{"formula": "SnYPBr", "sg": "#160", "case": "lattice fixed to that of LuSnPBr", "xc": "r2SCAN+rVV10", "theoretical band-gap energy [eV]": 0.00}
{"formula": "tetragonal LaOF", "sg": "#129", "xc": "HSE06@PBE", "theoretical smallest valence-to-conduction band gap at the same k-point [eV]": 7.118}
{"formula": "Al₅AuW₂", "sg": "#123", "case": "under 10 GPa pressure", "xc": "LDA", "volume per atom [Å^3/atom]": 14.2}
{"formula": "Ag2Co2AlGaO6", "sg": "Pmm2", "xc": "RPBE", "remark": "not the ground state", "density of states within about 0.4 eV of the Fermi energy [states/eV per atom]": 0.380, "spin polarization P close to the Fermi level [%]": -92.29, "largest on-site spin moment [μB]": 2.543}
{"formula": "cristobalite-type BPO₄", "case": "uniaxial strain ε = -0.5% along [110]", "xc": "MACE-MPA-0 (machine-learned potential)", "volume per atom [Å^3/atom]": 11.0, "experiment": "unstrained BPO4 (I-4): volume = 10.38 Å³/atom (diffraction)"}
{"formula": "Bi₄S₃Te₃", "sg": "#8", "case": "(100) biaxial strain, ε = +2.4%", "xc": "PET-OMat-S+D3(BJ) (machine-learned potential)", "volume per atom [Å^3/atom]": 29.8}
{"formula": "Ti₂SrBaO₆", "sg": "#38", "case": "uniaxial strain ε = +0.5% along [100]", "xc": "PBEsol", "theoretical band-gap energy [eV]": 2.00, "experiment": "Ba0.5Sr0.5TiO3 (alloy, Pm-3m): optical gap = 3.2 eV (film, spin-coated at 8000 rpm on Si(100), annealed 850 C, reflectance Tauc plot)"}
{"formula": "CuThKS₃", "sg": "#63", "xc": "PBEsol", "ΔHf [eV per atom]": -1.50}
{"formula": "L10 GaTi", "case": "(001) biaxial strain, ε = +2.4%", "xc": "SevenNet-0 (machine-learned potential)", "E_strained − E_unstrained [meV atom⁻¹]": 5.436, "average in-plane stress (σxx + σyy)/2 (tensile > 0) [GPa]": 2.013}
{"formula": "Ge₂ZrTiO₆", "sg": "#123", "xc": "SevenNet-l3i5 (machine-learned potential)", "lowest Γ-point phonon frequency excluding acoustic modes (imaginary reported as negative) [1/cm]": -278.1}
{"formula": "LaAu", "sg": "Cmcm", "case": "-1% biaxial strain in the (001) plane", "xc": "PBEsol", "density of states within about 0.2 eV of the Fermi energy [states/eV per atom]": 0.714, "avg. Fermi velocity vF [10⁵ m/s]": 4.372, "E_strained − E_unstrained [meV atom⁻¹]": 1.243, "average in-plane stress (σxx + σyy)/2 (tensile > 0) [GPa]": -0.820}
{"formula": "HgFeAl4Se8", "sg": "F-43m", "case": "+0.75% biaxial strain in the (001) plane", "xc": "PBEsol", "crystal density [g/cm3]": 5.405, "average distance from each atom to its closest neighbor [Å]": 2.506, "shortest center-to-vertex distance in the Hg coordination polyhedron [Å]": 2.577, "first-shell Hg bond distance (max.) [Å]": 2.577, "lattice strain Δd/d0 of the (001) planes [%]": -0.973}
{"formula": "NiRbSiO₄", "sg": "#33", "xc": "PBE+U", "net magnetization [Bohr magnetons per atom]": 0.00}
{"formula": "γ-Ge3N4", "sg": "Fd-3m", "xc": "r2SCAN", "static dielectric constant κ": 14.8, "experiment": "Ge3N4 (phase not stated): static permittivity = 6.5 (film)"}
{"formula": "TaLiO₃", "sg": "#127", "xc": "PBE", "remark": "doubtful", "directional harmonic mean hole mass ⟨1/mh*⟩⁻¹ [mₑ]": 1.814}
{"formula": "Al₃Ga₃In₂N₈", "sg": "#8", "xc": "SevenNet-0 (machine-learned potential)", "lowest Γ-point phonon frequency excluding acoustic modes (imaginary reported as negative) [1/cm]": 83.51}
{"formula": "Ba2TiPbO6", "sg": "P4/mmm", "xc": "MACE-MPA-0 (machine-learned potential)", "volume per atom [Å^3/atom]": 14.7}
{"formula": "Sr3TiMoO7", "sg": "I4mm", "xc": "PBEsol", "volume per atom [Å^3/atom]": 13.0}
{"formula": "Co₂Mn₂N", "sg": "#65", "case": "uniaxial strain ε = +1% along [100]", "xc": "PBE", "a [Å]": 5.794, "unit cell dimension b [Å]": 6.459, "cell length c [Å]": 2.806, "crystal density [g/cm3]": 7.646, "average distance from each atom to its closest neighbor [Å]": 1.914, "shortest center-to-vertex distance in the N coordination polyhedron [Å]": 1.879}
{"formula": "In3ScN4", "sg": "P-43m", "xc": "GW (G0W0@PBEsol)", "theoretical smallest valence-to-conduction band gap at the same k-point [eV]": 1.581}
{"formula": "NiAs-type AlP", "sg": "P63/mmc", "case": "+1% biaxial strain in the (0001) plane", "xc": "LDA", "remark": "doubtful", "density of states within about 0.2 eV of the Fermi energy [states/eV per atom]": 0.151, "E_strained − E_unstrained [meV atom⁻¹]": 2.214}
{"formula": "InGa2PBi2", "sg": "I-4m2", "case": "+3% biaxial strain in the (001) plane, other dimensions held", "xc": "LDA", "density of states within about 0.2 eV of the Fermi energy [states/eV per atom]": 0.175}
{"formula": "Al5GaP6", "sg": "P31m", "case": "on the lattice of Al5GaAs6", "xc": "PBE", "bulk modulus B [GPa]": 47}
{"formula": "CoFeB₂", "sg": "#11", "xc": "SevenNet-l3i5 (machine-learned potential)", "lowest Γ-point phonon frequency excluding acoustic modes (imaginary reported as negative) [1/cm]": 164.2}